Compound; Space group; Case; Method; Result; measured
Cu2Ni; I4/mmm; ε_biax = +1.6% in the (001) plane; PBE; "lattice constant a 2.579 Å; lattice constant c 10.49 Å; density 8.843 g/cm³; mean distance to the nearest neighbour 2.509 Å; shortest distance from Ni to its first shell of neighbours 2.509 Å; longest distance from Ni to its first shell of neighbours 2.579 Å"; -
K3Na3NiO4; P63mc; -; PBE+U; "lattice constant a 8.405 Å; lattice constant c 6.043 Å"; -
BiF3; Pnma; ε_biax = +2% in the (001) plane; PBEsol; "lattice constant a 6.889 Å; lattice constant b 7.315 Å; lattice constant c 4.324 Å; density 8.108 g/cm³"; "BiF3 (Pnma): a = 6.56, b = 7.017, c = 4.845 Å (powder XRD, on the paper's own axes); unstrained BiF3 (phase not stated): density 7.9 g/cm³"
AlGaNP; P3m1; -; PBEsol; "lattice constant a 3.500 Å; lattice constant c 5.819 Å; density 3.811 g/cm³; mean distance to the nearest neighbour 2.035 Å"; -